CrW3 (Pm-3n) | r2SCAN meta-GGA | atomic volume 15.0 Å^3/atom
zirconium orthogermanate (Cmmm), +0.8% isotropic strain within the (010) plane | rigid-ion Morse (force field) | atomic volume 11.2 Å^3/atom [measured: unstrained ZrGeO4 (I41/a): volume 10.41 Å³/atom (diffraction)]
Y3La5Mg4 (I4/mmm) | PET-OMat-S (machine-learned potential) | atomic volume 31.7 Å^3/atom
Y2CS (R3m) | r2SCAN meta-GGA | atomic volume 19.2 Å^3/atom
Sn4Fe (I4/mmm) | optPBE-vdW | atomic volume 24.0 Å^3/atom
TlK2RbCl4 (P2/m) | HSE06 hybrid DFT | atomic volume 33.8 Å^3/atom
Ga5Al3P5As3 (P3m1) | GAM | atomic volume 22.0 Å^3/atom
Cd3PBrI2 (Pm) | MS-PBEl | atomic volume 37.5 Å^3/atom